LiAlO2 (P41212) / PBE / average volume per atom 10.7 Å³ per atom; vs expt.: volume = 10.52 Å³/atom (diffraction)